| compound | symmetry | case | functional | remark | result | experiment |
|---|---|---|---|---|---|---|
| Ag5 F13 Ti2 | C2/m, no. 12 | (001) plane strained biaxially by +1.5% | DFT-PBEsol | doubtful | hole mass (harmonic mean over directions) 4.865 m_e | - |
| C5 Ge1 Si4 Sn2 | P3m1, no. 156 | (10-10) plane strained biaxially by +2.4% | DFT (r2SCAN) | - | lattice constant c 17.31 Å; density 4.686 g/cm³; mean distance to the nearest neighbour 1.998 Å; shortest distance from C to its first shell of neighbours 1.884 Å; longest distance from C to its first shell of neighbours 2.266 Å; strain normal to the (10-10) plane -1.094 % | - |
| Pt2 Se6 Ti1 | P-3m1, no. 164 | - | DFT-PBEsol | - | density of states within about 0.2 eV of the Fermi level 0.281 states/eV per atom | - |
| Au1 Li1 S1 | Fddd, no. 70 | (100) plane strained biaxially by +2% | HSE06@PBE | - | calculated smallest direct gap 2.131 eV | - |
| Cl3 Mo1 | - | nanosheet, +1.2% equibiaxial in-plane strain | HSE06@PBE | - | calculated band gap 1.61 eV | - |
| Cu1 F12 Mn1 Rh2 | P-1, no. 2 | - | AM05 | not the ground state | density of states within about 0.4 eV of the Fermi level 0.609 states/eV per atom; spin polarisation near the Fermi level 7.96 %; largest spin moment on one atom 2.967 μB | - |
| C1 Ge2 Si3 | P3m1, no. 156 | (10-10) plane strained biaxially by -0.5% | GFN1-xTB (tight binding) | - | density of states within about 0.2 eV of the Fermi level 0.074 states/eV per atom; energy relative to the unstrained cell -8.903 meV/atom; mean in-plane stress, positive in tension 2.251 GPa | - |
| ordered InAs0.5P0.5 | P3m1, no. 156 | (0001) plane strained biaxially by +1% | GFN1-xTB (tight binding) | - | energy relative to the unstrained cell 1.753 meV/atom; mean in-plane stress, positive in tension 1.033 GPa | - |
| In3 O6 Ti1 | R3, no. 146 | +3.6% strain applied along the [11-20] axis | SevenNet-l3i5 (machine-learned potential) | - | energy relative to the unstrained cell 7.114 meV/atom; uniaxial stress, positive in tension 5.065 GPa | - |
| Al2 O6 Sn1 Sr1 | P4/mmm, no. 123 | - | rigid-ion Morse (force field) | - | elastic constant C44 109.4 GPa; Poisson's ratio (Hill average) 0.335 | - |
| PbAs2CSe5 | P3m1 | - | DFT-PBE | doubtful: it includes the strain energy of another functional's geometry | energy of formation 0.38 eV/atom | - |
| Ba3 O9 Ti2 Zr1 | Amm2, no. 38 | (001) plane strained biaxially by +2% | DFT (r2SCAN) | - | volume 13.9 Å³/atom | - |
| Te2 W1 | - | nanosheet | DFT (LDA) | - | hole mass (harmonic mean over directions) 0.416 m_e | - |
| BiSbSeTe2 | P21/m | +2.4% biaxial strain in the (010) plane | PBE+D3(BJ) | doubtful: the gap is so narrow that the bands may be crossed or inverted | calculated band gap 0.10 eV | - |
| ordered Ti1.5Zr1.5C2 | P3m1, no. 156 | - | MACE-MPA-0 (machine-learned potential) | without LO-TO splitting | top optical phonon 584 cm-1 | - |
| Ba1 S3 Ti1 | Pm-3m, no. 221 | - | MACE-MPA-0 (machine-learned potential) | - | energy of formation -1.61 eV/atom | - |
| CdZn3S4 | P3m1 | on the lattice of MgZn3S4 | DFT-PBEsol | - | lowest optical phonon at the zone centre (negative if imaginary) 40.29 cm⁻¹ | - |
| ordered SnS1.25Se0.75 | P3m1, no. 156 | - | DFT (r2SCAN) | - | hole mass (harmonic mean over directions) 0.603 m_e | - |
| Mn4 Sc4 Si7 | Fmmm, no. 69 | - | DFT-PBE | - | volume 14.7 Å³/atom | - |
| La2ScAlO6 | P-6m2 | - | MACE-MPA-0 (machine-learned potential) | without LO-TO splitting | top optical phonon 819 cm-1 | - |
| C1 Mo3 N1 Ta1 | Cm, no. 8 | +2.25% equibiaxial strain in (001), other strain components zero | DFT-PBEsol | - | density of states within about 0.2 eV of the Fermi level 0.576 states/eV per atom; energy relative to the unstrained cell 24.66 meV/atom; mean in-plane stress, positive in tension 13.64 GPa | - |
| β-GaAlO3 | C2/m | +3.6% biaxial strain in the (010) plane | DFT-PBE | - | lattice constant a 12.71 Å; lattice constant b 2.974 Å; lattice constant c 5.968 Å; density 4.378 g/cm³; mean distance to the nearest neighbour 1.843 Å; shortest distance from Al to its first shell of neighbours 1.780 Å | - |
| Ge2 Hf1 O8 Zr1 | C2/m, no. 12 | - | HSEsol | - | calculated smallest direct gap 3.652 eV | - |
| hexagonal La2O2S | P-3m1, no. 164 | (11-20) plane strained biaxially by +2.4% | optB88-vdW | - | lowest optical phonon at the zone centre (negative if imaginary) 97.67 cm⁻¹ | - |
| AgGaTe2 | C2/m | - | DFT-PBE | doubtful: it relaxed to a cell whose proportions differ from the given one's by over 8% | density of states within about 0.2 eV of the Fermi level 0.554 states/eV per atom; mean Fermi velocity 6.506 10⁵ m/s | - |
| Ge1 Hf2 N4 | R3m, no. 160 | - | SevenNet-0 (machine-learned potential) | - | volume 12.4 Å³/atom | - |
| ordered MoSe1.5Te0.5 | P3m1, no. 156 | P3m1 site ordering, fraction of unlike pairs = 6% | PBE+D3(BJ) | - | calculated band gap 0.57 eV | MoSe1.5Te0.5 (alloy, P63/mmc): optical gap 1.42 eV (1 layer, photoluminescence peak) |
| NbOI2 | C2 | -2% uniaxial strain along [001] | r²SCAN+rVV10 | - | volume 26.9 Å³/atom | - |
| K3P | P63/mmc | +3.6% shear strain between [1-100] and [0001] | DFT-PBE | doubtful: the gap is so narrow that the bands may be inverted | mean electron mass 0.11 m_e | - |
| K1 O6 Te2 | Fd-3m, no. 227 | - | MACE-MPA-0 (machine-learned potential) | - | lowest optical phonon at the zone centre (negative if imaginary) 42.27 cm⁻¹ | - |
| FePt2Ni | P4/mmm | - | DFT-PBEsol | - | mean Fermi velocity 3.405 10⁵ m/s; spin polarisation near the Fermi level -54.46 %; largest spin moment on one atom 3.106 μB; Drude plasma energy (mean over directions) 6.061 eV; Drude plasma energy (in the basal plane) 6.194 eV; Drude plasma energy (along c) 5.787 eV | - |
| ordered CoGe0.25Si0.75 | R3, no. 146 | (0001) plane strained biaxially by +1% | DFT-PBE | - | energy relative to the unstrained cell 2.432 meV/atom; mean in-plane stress, positive in tension 3.639 GPa | - |